## NiIn4Ag (P4/mmm), (001) in-plane biaxial strain of +1%
r2SCAN meta-GGA results
cell length a: 3.149 angstrom
c-axis lattice parameter: 12.62 angstrom
D_calc: 8.309 g/cm3
mean nearest-neighbour distance: 2.895 angstrom
shortest bond length from Ag to its first coordination sphere: 3.056 angstrom
first-shell Ag bond distance (max.): 3.149 angstrom

## cubic Mg2Ge
HSE06 hybrid DFT results
cell length a: 6.380 angstrom
D_calc: 3.101 g/cm3
mean nearest-neighbour distance: 2.763 angstrom
shortest bond length from Ge to its first coordination sphere: 2.763 angstrom
first-shell Ge bond distance (max.): 2.763 angstrom
measured: a = 6.379 Å (CaF2 type, powder X-ray diffraction), density = 3.08 g/cm³ (antifluorite)

## Ag4Al3 (I4mm), (001) in-plane biaxial strain of -1.2%
r2SCAN meta-GGA results
cell length a: 2.822 angstrom
c-axis lattice parameter: 28.88 angstrom
D_calc: 7.396 g/cm3
mean nearest-neighbour distance: 2.811 angstrom
shortest bond length from Ag to its first coordination sphere: 2.794 angstrom
first-shell Ag bond distance (max.): 2.960 angstrom

## Ge2Sb2Se5 (P-3m1), P-3m1 ordering, 29% unlike pairs
r²SCAN+rVV10 results
cell length a: 3.997 angstrom
c-axis lattice parameter: 16.18 angstrom
D_calc: 5.813 g/cm3
mean nearest-neighbour distance: 2.792 angstrom

## SrAu2Zn2 (P4/nmm)
r2SCAN meta-GGA results
cell length a: 4.527 angstrom
c-axis lattice parameter: 10.37 angstrom
D_calc: 9.568 g/cm3
mean nearest-neighbour distance: 2.753 angstrom

## CoNiSi2 (P21), (010) in-plane biaxial strain of +1.2%
r2SCAN meta-GGA results
cell length a: 4.464 angstrom
lattice parameter b: 4.371 angstrom
c-axis lattice parameter: 4.473 angstrom
D_calc: 6.615 g/cm3
mean nearest-neighbour distance: 2.317 angstrom
shortest bond length from Ni to its first coordination sphere: 2.336 angstrom

## K4NiPdS4 (C2/m), (001) in-plane biaxial strain of -1.2%
HSE06 hybrid DFT results
cell length a: 9.940 angstrom
lattice parameter b: 7.056 angstrom
c-axis lattice parameter: 7.044 angstrom
D_calc: 3.205 g/cm3
mean nearest-neighbour distance: 2.648 angstrom
shortest bond length from Pd to its first coordination sphere: 2.367 angstrom

## Nb7C2N5 (Immm)
r2SCAN meta-GGA results
cell length a: 3.123 angstrom
lattice parameter b: 4.398 angstrom
c-axis lattice parameter: 22.23 angstrom
D_calc: 8.098 g/cm3
mean nearest-neighbour distance: 2.190 angstrom
shortest bond length from N to its first coordination sphere: 2.199 angstrom

## baddeleyite-type ScOF, (001) in-plane biaxial strain of +2%
r2SCAN meta-GGA results
cell length a: 5.287 angstrom
lattice parameter b: 5.262 angstrom
c-axis lattice parameter: 5.204 angstrom
D_calc: 3.738 g/cm3
mean nearest-neighbour distance: 2.114 angstrom
shortest bond length from F to its first coordination sphere: 2.156 angstrom
measured: ScOF (P21/c): a = 5.167, b = 5.147, c = 5.248 Å (experimental cell quoted from Mater. Res. Bull. 14, on the paper's own axes)

## TaWNi12Ga2 (I4/mmm)
r2SCAN meta-GGA results
cell length a: 5.071 angstrom
c-axis lattice parameter: 14.24 angstrom
D_calc: 10.96 g/cm3
mean nearest-neighbour distance: 2.516 angstrom

## CN2OSe2 (P212121)
r²SCAN+D3(BJ) results
cell length a: 4.430 angstrom
lattice parameter b: 9.121 angstrom
c-axis lattice parameter: 10.79 angstrom
D_calc: 3.259 g/cm3
mean nearest-neighbour distance: 1.530 angstrom
shortest bond length from C to its first coordination sphere: 1.165 angstrom

## Ba3NiO4 (R-3c), -0.5% biaxial strain in the (0001) plane
DFT (PBEsol) results
cell length a: 7.700 angstrom
c-axis lattice parameter: 16.57 angstrom
D_calc: 6.263 g/cm3
mean nearest-neighbour distance: 2.251 angstrom
shortest bond length from O to its first coordination sphere: 1.810 angstrom
first-shell O bond distance (max.): 2.697 angstrom

## Pb2CdSnTe4 (P4mm), P4mm ordering, 29% unlike pairs
r2SCAN meta-GGA results
cell length a: 4.538 angstrom
c-axis lattice parameter: 12.69 angstrom
D_calc: 7.346 g/cm3
mean nearest-neighbour distance: 3.085 angstrom

## GeSiC (Ima2), pressure: 3 GPa
r2SCAN meta-GGA results
cell length a: 2.568 angstrom
lattice parameter b: 5.250 angstrom
c-axis lattice parameter: 11.83 angstrom
D_calc: 4.696 g/cm3
mean nearest-neighbour distance: 1.857 angstrom
shortest bond length from Ge to its first coordination sphere: 2.134 angstrom

## Ag2Zn2AlGaSe6 (P1), -1.5% uniaxial strain along [010]
HSE06 hybrid DFT results
cell length a: 7.112 angstrom
lattice parameter b: 6.993 angstrom
c-axis lattice parameter: 7.206 angstrom
D_calc: 5.230 g/cm3
mean nearest-neighbour distance: 2.436 angstrom
shortest bond length from Ag to its first coordination sphere: 2.642 angstrom

## AgInSe2 (R-3m), +2% uniaxial strain along [11-20]
r2SCAN meta-GGA results
cell length a: 3.968 angstrom
c-axis lattice parameter: 19.77 angstrom
D_calc: 6.948 g/cm3
mean nearest-neighbour distance: 2.769 angstrom
shortest bond length from In to its first coordination sphere: 2.742 angstrom
first-shell In bond distance (max.): 2.822 angstrom
measured: AgInSe2 (α-NaFeO2 type, R-3m): a = 3.947, c = 19.884 Å (300 K, metastable high-pressure phase at 1 bar); unstrained AgInSe2 (chalcopyrite, I-42d): density = 5.8 g/cm³